Q: What does PET-OMat-S (machine-learned potential) give for NaAsSeTe (P3m1, no. 156)?
A: The cell volume per atom is 34.7 Å3/atom.

Task: estimate the r²SCAN result for BaNbO3 (Pm-3m, no. 221) (pressure: 20 GPa).
Answer: cell volume per atom 12.6 Å3/atom
Experiment gives BaNbO3 (Pm-3m) at ambient pressure a volume of 13.18 Å³/atom (diffraction).

Q: What does GGA-PBE give for L12 TaIr3 (Pm-3m, no. 221)?
A: The cell volume per atom is 15.1 Å3/atom.
In the lab, it shows a volume of 14.67 Å³/atom (diffraction).

Task: estimate the PET-OMat-S (machine-learned potential) result for Fe2Ge3Si (Fmm2).
Answer: cell volume per atom 14.0 Å3/atom